Simulation summary

SCAN gives AuAg2In (P3m1) (remark: doubtful: it includes the strain energy of another functional's geometry) a ΔH$_f$ of -0.01 eV per atom. GGA-PBEsol predicts that CsCl-type LiPb (remark: without LO-TO splitting) has a maximum zone-center phonon frequency (no LO-TO splitting) of 258 cm⁻¹. PET-OMAD-S (machine-learned potential) gives D022 TiAl$_3$ (remark: without LO-TO splitting) a maximum zone-center phonon frequency (no LO-TO splitting) of 334 cm⁻¹. GGA-PBE gives B32 LiGa (biaxial ε$_∥$ = -2%, (001) plane) (remark: doubtful) a DOS within ~0.2 eV of E$_F$ of 0.161 states/eV per atom. GW (G0W0@LDA) predicts that brucite MgH$_2$O$_2$ ((0001) biaxial strain, ε$_∥$ = +3%, ε$_⊥$ = 0) has a calculated electronic band gap of 7.24 eV. SCAN predicts that zincblende BeSe (F$\bar{4}$3m, No. 216) (+2.4% strain applied along the [110] axis) has an E$_{strain}$ of 4.102 meV atom⁻¹ and a uniaxial stress (tension positive) of 3.204 GPa. HSE gives matlockite-type BaFBr a calculated electronic band gap of 6.04 eV. In the lab, it shows an optical gap of 7.6 eV (excitation spectrum threshold). GGA-PBEsol predicts that spinel Mg$_2$SiO$_4$ (pressure: 2.5 GPa) has a volume of 9.3 Å³/atom. As measured, Mg2SiO4 (Fd-3m) at ambient pressure has a volume of 9.36 Å³/atom (diffraction). PET-OMat-S (machine-learned potential) predicts that InAl$_2$P$_2$As (P3m1, No. 156) has a min. optical phonon freq. at Γ (imag. as negative) of 58.31 cm⁻¹, an isotropic average of the lattice thermal conductivity tensor at 300 K of 29.82 W/m·K, a lattice thermal conductivity κ$_⊥$ (normal to c) at 300 K of 35.07 W/m·K, a κ$_L$,c(300 K) of 19.33 W/m·K and a lattice thermal conductivity (κ$_{xx}$ + κ$_{yy}$ + κ$_{zz}$)/3 at 300 K with one isotope per element of 29.88 W/m·K. GGA-PBEsol predicts that ordered Al$_{0.5}$Ga$_{0.5}$N (P$\bar{4}$m2, No. 115) has a directional harmonic mean hole mass ⟨1/m$_h$*⟩⁻¹ of 0.528 m₀, a VRH shear modulus G of 111.4 GPa, a Young's modulus E in the Hill approximation of 280.9 GPa, a C11 of 381.4 GPa and a C12 of 53.07 GPa. PET-OMAD-S (machine-learned potential) predicts that TiAl3-type NbGa$_3$ has a bulk modulus K of 123 GPa. GGA-PBEsol predicts that Pd$_2$AuSbSn (P3m1, No. 156) has a ΔH$_f$ of -0.33 eV per atom. GW (G0W0@PBE) predicts that BeTe (F$\bar{4}$3m, No. 216) (biaxial ε$_∥$ = +1.2%, (110) plane) has a calculated direct gap E$_g$,dir of 4.459 eV. When unstrained BeTe (F-43m) is measured, the smallest direct gap is 4.1 eV (298 K). GGA-PBEsol gives TaSiAs (P4/nmm, No. 129) a ΔH$_f$ of -0.58 eV per atom. r²SCAN gives HfNbN (P4/nmm, No. 129) a basal-plane resistivity scaling figure of merit (ρ$_{0λ}$) of 12.07 10⁻¹⁶ Ω m², a ρ × λ parallel to the c axis of 13.24 10⁻¹⁶ Ω m², a Poisson's ratio (Voigt–Reuss–Hill average) of 0.270, a longitudinal wave speed c$_L$ in a polycrystal of 5.816 km s⁻¹, a speed of sound (shear waves, polycrystal) of 3.265 km s⁻¹ and a Debye temperature from elastic wave velocities of 448.3 K. PET-OMat-S (machine-learned potential) gives TiWCuNi (F-43m) (remark: without LO-TO splitting) a maximum zone-center phonon frequency (no LO-TO splitting) of 215 cm⁻¹. SevenNet-l3i5 (machine-learned potential) predicts that ZnSiN$_2$ (R$\bar{3}$m, No. 166) (+1.5% strain applied along the [1$\bar{1}$00] axis) has a volume of 9.0 Å³/atom. PET-OMat-S (machine-learned potential) gives AlSb (+1.5% strain applied along the [001] axis) a volume of 30.4 Å³/atom. Experimentally, unstrained AlSb (F-43m) has a volume of 28.86 Å³/atom (diffraction). PET-OMat-S+D3(BJ) (machine-learned potential) gives ordered Ge$_{0.5}$Si$_{0.5}$C (P$\bar{4}$m2, No. 115) (biaxial ε$_∥$ = +2%, (100) plane) a volume of 11.4 Å³/atom. GGA-PBEsol gives B2 YMg (remark: without LO-TO splitting) a maximum zone-center phonon frequency (no LO-TO splitting) of 229 cm⁻¹. GGA-PBEsol gives α-NiS a Debye temperature from elastic wave velocities of 282.1 K. Experimentally, NiS (P63/mmc) has a Debye temperature of 373 K (calorimetric, low-temperature heat capacity). GGA-PBEsol predicts that Ni$_3$In$_2$S$_2$ shandite has a ΔH$_f$ of -0.48 eV per atom. GGA-PBEsol gives HfAl2 (I4/mmm) (on the lattice of TiAl2) a mean NN distance of 2.763 Å and an average distance from the Hf site to its 12 nearest neighbors of 2.851 Å. Stillinger-Weber (force field) predicts that 2H-ZnS (-0.5% strain applied along the [0001] axis) has a volume of 19.7 Å³/atom. In experiments on unstrained ZnS (P63mc), the volume is 19.81 Å³/atom (diffraction). DFT-LDA gives cubic BAs ((110) biaxial strain, ε$_∥$ = +2.4%, ε$_⊥$ = 0) a calculated direct gap E$_g$,dir of 2.984 eV. In the lab, unstrained BAs (F-43m) shows a smallest direct gap of 4.12 eV (298 K, ellipsometry). r²SCAN predicts that L12 ScAl$_3$ (Pm$\bar{3}$m, No. 221) has a DOS within ~0.2 eV of E$_F$ of 0.290 states/eV per atom, a VRH shear modulus G of 78.08 GPa, a Young's modulus E in the Hill approximation of 183.4 GPa, a C11 of 193.7 GPa, a C12 of 44.19 GPa and a C44 of 80.37 GPa. Experiment gives it a shear modulus of 68 GPa (L1_2, 298 K) and a Young's modulus of 164.2 GPa (polycrystal, ultrasonic pulse echo). GGA-PBEsol gives CaCN$_2$ (R$\bar{3}$m, No. 166) a bulk modulus K of 75 GPa. PBE+D3(BJ) gives Al$_2$GaP$_2$As (I$\bar{4}$m2, No. 119) a volume of 21.1 Å³/atom. GGA-PBEsol predicts that antifluorite Na2S (Fm-3m) (at 1.5 GPa) has a unit-cell edge length a of 6.411 Å, a D$_{calc}$ of 1.968 g/cm³, a mean NN distance of 2.776 Å, a min. S–1NN distance of 2.776 Å, a maximum distance from S to its first-shell neighbors of 2.776 Å and a volume change of -4.481 %. In experiments on Na2S (Fm-3m) at ambient pressure, the density is 1.86 g/cm³ (298 K). In experiments on Na2S (antifluorite, Fm-3m) at ambient pressure, a = 6.539 Å. PET-OMAD-S (machine-learned potential) gives ordered ScAs$_{0.5}$P$_{0.5}$ (P4/mmm, No. 123) a speed of sound (shear waves, polycrystal) of 3.575 km s⁻¹ and a Debye temperature from elastic wave velocities of 442.8 K. r²SCAN gives TiAgAl2 (P-6m2) a min. optical phonon freq. at Γ (imag. as negative) of 93.63 cm⁻¹, an ab-plane electron-phonon resistivity at 300 K of 18.23 μΩ cm, a phonon-limited resistivity along the c axis at 300 K of 62.34 μΩ cm and an electronic mean free path ℓ at 300 K of 8.213 nm. GGA-PBEsol predicts that rocksalt KBr (Fm$\bar{3}$m, No. 225) has a volume of 34.8 Å³/atom. In experiments on KBr (Fm-3m), the volume is 35.69 Å³/atom (diffraction).